Computed values

Compound & Space group & Case & Theory & Relative coherence contribution to the lattice thermal conductivity at 300 K (BTE, machine-learned potential) [%] & 4-phonon scattering normalised by total scattering for heat-transporting modes at 300 K (phonon Boltzmann equation, MLFF) [%] & Phonon MFP at 50% of cumulative κL at 300 K from the Boltzmann transport equation with an MLIP [nm] & κL along a at 300 K (MLIP, BTE) [W/m-K] & Lattice thermal conductivity along the b axis at 300 K from the Boltzmann transport equation with a machine-learning potential [W/m-K] & c-axis lattice thermal conductivity at 300 K from the Boltzmann transport equation with a machine-learned potential [W/m-K] & observed \\
\hline
zinc tin phosphide & I-42d & temperature: 300, grain: 20 & Boltzmann equation in PET-MAD, on a structure that the potential relaxed and DFT didn't & 0.51 & 15.0 & 366.5 & 35.09 & 35.09 & 34.88 & thermal conductivity 4.2 W/(m K) (polycrystal, 300 K, flash thermal diffusivity) \\
Cs8Ga6Al5Cl & R-3c & temperature: 300 & Boltzmann equation in PET-MAD, on a structure that the potential relaxed and DFT didn't & 29.00 & 8.0 & 15.9 & 0.30 & 0.30 & 0.32 & - \\
Ru2Be2GeSi & P4mm & temperature: 300 & Boltzmann equation in PET-MAD, on a structure that the potential relaxed and DFT didn't & 0.54 & 4.3 & 25.3 & 14.35 & 14.35 & 13.56 & - \\
nickel dioxide & Fd-3m & temperature: 300 & Boltzmann equation in PET-MAD, on a structure that the potential relaxed and DFT didn't & 0.66 & 2.5 & 222.8 & 97.39 & 97.39 & 97.39 & - \\
SnGe2O6 & P-31m & temperature: 300 & Boltzmann equation in PET-MAD, on a structure that the potential relaxed and DFT didn't & 1.40 & 2.3 & 83.0 & 28.51 & 28.51 & 29.79 & - \\
CuAl2Si2As5 & C2 & temperature: 300 & Boltzmann equation in PET-MAD, on a structure that the potential relaxed and DFT didn't & 0.51 & 9.9 & 287.2 & 21.58 & 20.06 & 22.00 & - \\
AgAl3Sb2Te2 & Pmc21 & temperature: 300 & Boltzmann equation in PET-MAD, on a structure that the potential relaxed and DFT didn't & 2.29 & 17.1 & 50.6 & 5.51 & 1.91 & 4.30 & - \\
SrCaLuInTe4 & P2/m & temperature: 300 & Boltzmann equation in PET-MAD, on a structure that the potential relaxed and DFT didn't & 11.62 & 16.4 & 9.1 & 1.32 & 1.42 & 1.21 & - \\
ZnGaSbTe & R3m & temperature: 300 & Boltzmann equation in PET-MAD, on a structure that the potential relaxed and DFT didn't & 0.00 & 13.0 & 179.8 & 18.42 & 18.42 & 18.15 & - \\
BaCd2Sb2 & P-3m1 & temperature: 300 & Boltzmann equation in PET-MAD, on a structure that the potential relaxed and DFT didn't & 3.87 & 10.0 & 34.6 & 2.55 & 2.55 & 1.61 & - \\
CsSrBiO3 & P3 & temperature: 300 & Boltzmann equation in PET-MAD, on a structure that the potential relaxed and DFT didn't & 14.99 & 9.5 & 19.1 & 1.65 & 1.65 & 0.54 & - \\
tantalum oxynitride & P21/c & temperature: 300 & Boltzmann equation in PET-MAD, on a structure that the potential relaxed and DFT didn't & 1.50 & 2.5 & 50.7 & 20.07 & 22.10 & 20.93 & - \\
copper gallium telluride & I-42d & temperature: 300 & Boltzmann equation in PET-MAD, on a structure that the potential relaxed and DFT didn't & 1.12 & 15.3 & 190.8 & 12.25 & 12.25 & 12.14 & thermal conductivity 0.064 W/(cm K) (chalcopyrite), thermal conductivity 5.5 W/(m K) (polycrystal, 97% dense, 300 K, absolute steady-state method) \\
Sn3As4 & P-43m & temperature: 300 & Boltzmann equation in PET-MAD, on a structure that the potential relaxed and DFT didn't & 1.00 & 10.0 & 106.5 & 11.10 & 11.10 & 11.10 & - \\
Mg3TeSe2 & Imm2 & temperature: 300 & Boltzmann equation in PET-MAD, on a structure that the potential relaxed and DFT didn't & 0.54 & 13.8 & 97.6 & 14.37 & 11.80 & 11.78 & - \\
MgZr7O15 & Cc & temperature: 300 & Boltzmann equation in PET-MAD, on a structure that the potential relaxed and DFT didn't & 51.24 & 7.9 & 17.7 & 2.14 & 2.32 & 2.02 & - \\
K2Mg2SbAs & P4mm & temperature: 300 & Boltzmann equation in PET-MAD, on a structure that the potential relaxed and DFT didn't & 2.70 & 11.0 & 23.2 & 3.94 & 3.94 & 1.22 & - \\
Li2Zn2Ga2AsP3 & P-4m2 & temperature: 300 & Boltzmann equation in PET-MAD, on a structure that the potential relaxed and DFT didn't & 1.40 & 6.3 & 124.6 & 10.10 & 10.10 & 7.99 & - \\
CuPtO2 & Pmmm & temperature: 300 & Boltzmann equation in PET-MAD, on a structure that the potential relaxed and DFT didn't & 0.24 & 7.0 & 78.8 & 26.30 & 67.68 & 23.09 & - \\
KZnGaAl2P4 & P3m1 & temperature: 300 & Boltzmann equation in PET-MAD, on a structure that the potential relaxed and DFT didn't & 0.79 & 10.8 & 34.0 & 18.00 & 18.00 & 2.15 & - \\
IrPTe & Pmn21 & temperature: 300 & Boltzmann equation in PET-MAD, on a structure that the potential relaxed and DFT didn't & 0.05 & 3.8 & 132.5 & 44.95 & 30.85 & 37.35 & - \\
Bi2CuO4 & P4/ncc & temperature: 300 & Boltzmann equation in PET-MAD, on a structure that the potential relaxed and DFT didn't & 11.00 & 8.0 & 37.6 & 3.35 & 3.35 & 3.73 & - \\
NiAs2O6 & P-31m & temperature: 300 & Boltzmann equation in PET-OMat, on a structure that the potential relaxed and DFT didn't & 1.78 & 4.9 & 36.7 & 18.99 & 18.99 & 11.04 & - \\
strontium orthogermanate & P21/c & temperature: 300 & Boltzmann equation in PET-MAD, on a structure that the potential relaxed and DFT didn't & 23.00 & 7.0 & 12.2 & 1.92 & 2.56 & 1.60 & - \\
KTiO2 & R-3m & temperature: 300 & Boltzmann equation in PET-MAD, on a structure that the potential relaxed and DFT didn't & 4.51 & 9.1 & 22.5 & 7.08 & 7.08 & 6.87 & - \\
La3Cu4ScO8 & P63/mmc & temperature: 300 & Boltzmann equation in PET-MAD, on a structure that the potential relaxed and DFT didn't & 8.64 & 10.9 & 20.3 & 3.03 & 3.03 & 3.58 & - \\
InGa3N4 & P-4m2 & temperature: 300 & Boltzmann equation in PET-MAD, on a structure that the potential relaxed and DFT didn't & 0.00 & 5.0 & 148.2 & 103.05 & 103.05 & 63.24 & In0.25Ga0.75N (alloy, P63mc): thermal conductivity 2.8 W/(m K) (film, 608 nm, 295 K, time-domain thermoreflectance) \\
LiAl2AsS2 & I-4 & temperature: 300 & Boltzmann equation in PET-MAD, on a structure that the potential relaxed and DFT didn't & 1.18 & 7.4 & 314.0 & 17.13 & 17.13 & 17.40 & - \\
Os3GaAlSi3 & P-1 & temperature: 300 & Boltzmann equation in PET-MAD, on a structure that the potential relaxed and DFT didn't & 2.69 & 2.6 & 69.9 & 9.07 & 8.50 & 8.88 & - \\
ZnBeSe2 & P-4m2 & temperature: 300, grain: 20 & Boltzmann equation in PET-MAD, on a structure that the potential relaxed and DFT didn't & 0.00 & 9.0 & 121.7 & 27.67 & 27.67 & 19.72 & - \\
holmium cobaltite & P21/m & temperature: 300 & Boltzmann equation in PET-OMat, on a structure that the potential relaxed and DFT didn't & 2.99 & 3.9 & 24.5 & 21.09 & 22.32 & 6.16 & - \\
GaGe2SbTe6 & R3 & temperature: 300 & Boltzmann equation in PET-MAD, on a structure that the potential relaxed and DFT didn't & 14.00 & 7.0 & 36.7 & 1.23 & 1.23 & 0.64 & - \\